Crystal  Symmetry  System  measured  Method  Work function [eV]
(11-20)-oriented hexagonal close-packed Zr surface  -  -  Zr (P63/mmc): work function = 4.05 eV (photoelectric measurement)  DFT (r2SCAN)  3.07
(111)-oriented cubic Nb$_{3}$Mo surface  Pm-3n  -  -  DFT (r2SCAN)  3.73
(112)-oriented tetragonal BaCuSb$_{2}$ surface  P4/nmm  -  -  r2SCAN+rVV10  3.75
(221)-oriented cubic TiRh$_{3}$ surface  Pm-3m  -  -  DFT (r2SCAN)  4.40
(30-31)-oriented hexagonal ReOs$_{3}$ surface  P6$_{3}$/mmc  -  -  DFT (r2SCAN)  5.15
TiAlGe  Cmcm  (131) surface  -  DFT (r2SCAN)  4.19
(100)-oriented cubic MgPdTe surface  F-43m  -  -  DFT (r2SCAN)  4.10
(110)-oriented tetragonal Ti$_{3}$Ge surface  I-4  -  -  DFT (r2SCAN)  3.68
AgPSe  Pnma  (011) surface  -  DFT (r2SCAN)  5.35
(11-20)-oriented hexagonal Zr$_{5}$GaSn$_{3}$ surface  P6$_{3}$/mcm  -  -  DFT-PBEsol  4.06
(0001)-oriented 1T-SiTe$_{2}$ surface  -  -  -  r2SCAN+D4  5.04
(001)-oriented B19 MoPt surface  -  -  -  DFT (r2SCAN)  5.15